Computed values

When orthorhombic Ag2WO4 (Pnn2) is calculated with r²SCAN, the highest Γ-point phonon frequency including LO-TO splitting is 895 cm^-1.
Experimentally, NdGaO3 (Pnma) has a volume of 11.44 Å³/atom (diffraction). When orthorhombic NdGaO3 is calculated with BEEF-vdW, the V/N is 12.1 Å3/atom.
Experiment gives BaBr2 (Pnma) a volume of 33.90 Å³/atom (diffraction). When orthorhombic BaBr2 is calculated with revTPSS, the V/N is 34.2 Å3/atom.
In the lab, TiS2 (P-3m1) shows a = 3.407, c = 5.697 Å (X-ray powder diffraction). We ran r²SCAN on 1T-TiS2 and found that its cell length a is 3.426 angstrom and its lattice constant c is 5.964 angstrom.
When monoclinic NbSe3 (P2_1/m) is calculated with LAK, the elastic stiffness constant C33 is 52.5 GPa, the elastic stiffness constant C44 is 26.7 GPa and the elastic stiffness constant C66 is 11.1 GPa.
Experimentally, Tl3TaS4 (I-43m) has an optical gap of 2.6 eV (optical transmittance edge). When Tl3TaS4 (I-43m) is calculated with B3LYP, the calculated energy gap is 3.62 eV.
When orthorhombic LiBH4 is calculated with r2SCAN0, the calculated energy gap is 9.44 eV.
In the lab, FeGe (P213) shows a Debye temperature of 390 K (cubic B20, single crystal, calorimetric, low-temperature specific heat). When B20 FeGe is calculated with LAK, the compressional wave velocity vp is 4.71 km/s, the transverse elastic wave velocity is 2.66 km/s and the Debye temperature TD is 363 K.
We ran BLYP on fcc Ir and found that its magnetization M is 0.00 μB/atom.
As measured, CeVO4 (I41/amd) has a volume of 14.62 Å³/atom (diffraction). We ran rVV10 on tetragonal CeVO4 (I4_1/amd) and found that its V/N is 14.8 Å3/atom.
In the lab, CsDyZnTe3 (Cmcm) shows a = 4.384, b = 16.709, c = 11.619 Å (153 K, diffraction, on the paper's own axes). We ran r²SCAN on orthorhombic CsDyZnTe3 (Cmcm) and found that its cell length a is 4.411 angstrom, its b-axis lattice constant is 17.108 angstrom and its lattice constant c is 11.692 angstrom.
In the lab, Pb3Bi2S6 (Cmcm) shows a volume of 25.89 Å³/atom (diffraction). We ran OFR2 on orthorhombic Pb3Bi2S6 (Cmcm) and found that its V/N is 25.5 Å3/atom.
We ran PBEsol on orthorhombic Tb4GaSbS9 (Aea2) and found that its E_form is -1.61 eV per atom.
When Se (P3221) is measured, the static permittivity is 8.5 (hexagonal, 300 K). We ran r2SCANh on gray Se and found that its static dielectric constant is 7.1.
We ran PBE0 on Na2Ti2As2O (I4/mmm) (remark: in its own antiferromagnetic order) and found that its magnetization M is 0.00 μB/atom.
As measured, PbMoO4 (I41/a) has a formation enthalpy of -1051.9 kJ/mol (wulfenite, 298.15 K). When wulfenite (PbMoO4) (I4_1/a) is calculated with HSE06, corrected for spin-orbit coupling, the E_form is -1.72 eV per atom.